r²SCAN run on CuTaTe2 (P21/m) finished: average volume per atom = 22.4 Å³ per atom
r²SCAN run on orthorhombic SrPd2Sn4 (Pnma) finished: Sr-site V_zz = 2.31 ×10²¹ V/m², (V_xx − V_yy)/V_zz at the Sr site = 0.48, Sr NQCC (absolute value) = 17.0 MHz, frequency of the uppermost Sr NQR line = 2.78 MHz
r2SCAN+rVV10 run on tetragonal Ag2BeSnTe4 (I-42m) finished: average volume of silver atoms by Bader partitioning = 24.6 Å3, average volume of beryllium atoms by Bader partitioning = 3.2 Å3, average volume of tin atoms by Bader partitioning = 26.4 Å3, average volume of tellurium atoms by Bader partitioning = 39.9 Å3
r2SCAN+rVV10 run on trigonal Sr2EuSe3 (P-3m1) finished: shortest Eu–Se distance = 3.07 Å, shortest Sr–Se distance = 3.11 Å
r²SCAN run on orthorhombic barium sulphate (Pnma) finished: Ba-site V_zz = -6.25 ×10²¹ V/m², (V_xx − V_yy)/V_zz at the Ba site = 0.94, Ba NQCC (absolute value) = 35.6 MHz, frequency of the uppermost Ba NQR line = 20.3 MHz, S-site V_zz = -0.83 ×10²¹ V/m², (V_xx − V_yy)/V_zz at the S site = 0.79 [experimental value: field gradient asymmetry = 0.68 (for S, by solid-state NMR)]
HSE run on monoclinic Rb3K4AgF8 (C2/m) finished: calculated E_g^SOC = 5.22 eV
r²SCAN run on YGa3 (P63/mmc) finished: bandwidth of hyperbolic dispersion = 0.00 eV, interband ε_2 averaged over 800–2500 nm = 40
r²SCAN run on Ca2Sc3Pt4 (P21/c) finished: Sc 3d PDOS per atom integrated over occupied states = 1.8, centroid of the occupied Sc 3d PDOS (E_F = 0) = -2.65 eV, Pt 5d PDOS per atom integrated over occupied states = 9.2, centroid of the occupied Pt 5d PDOS (E_F = 0) = -3.52 eV
HSE run on monoclinic PtVTe2 (P21/c) finished: calculated bandgap energy = 0.00 eV
r2SCAN+rVV10 run on CdPuO2(TeO3)2 (C2/m) finished: Pu spin moment magnitude (with SOC) = 1.53 μB, total spin magnetic moment with spin-orbit coupling = 1.89 μB per formula unit
r²SCAN run on tetragonal Sc2PdAg (P4/mmm) finished: partial DOS of Sc 3d states at E_F per eV and Sc atom = 0.85, partial DOS of Pd 4d states at E_F per eV and Pd atom = 0.20, partial DOS of Ag 4d states at E_F per eV and Ag atom = 0.077
r²SCAN run on tetragonal Sr2Cu3Ga4Ge (P-4m2) finished: unscreened Drude plasma frequency ħω_p = 5.01 eV, lowest bare plasma energy over all polarisations = 3.58 eV, lowest plasmon energy ħω_pl = 13.04 eV, plasmonic figure of merit −ε′/ε″ at 633 nm = 0.54, solar absorptivity of the opaque material = 34 %, visible light transmittance of a 10 nm film = 29 %
r2SCAN+rVV10 run on monoclinic Cs3Ce2AgS6 (C2/m) finished: [10−1] hole mass = 0.98 m₀, m_h* along b = 14 m₀, hole effective mass along a direction 8° from [101] = 17 m₀
r²SCAN run on tetragonal BaNiN (P4/mmm) finished: average volume of barium atoms by Bader partitioning = 25.2 Å3, average volume of nickel atoms by Bader partitioning = 19.1 Å3, average volume of nitrogen atoms by Bader partitioning = 14.1 Å3
r2SCAN+rVV10 run on K2HgPo (Fm-3m) finished: average volume of potassium atoms by Bader partitioning = 22.1 Å3, average volume of mercury atoms by Bader partitioning = 41.4 Å3, average volume of polonium atoms by Bader partitioning = 58.4 Å3
r²SCAN run on Sc2Pt2In3Al (Cm) finished: average volume per atom = 19.7 Å³ per atom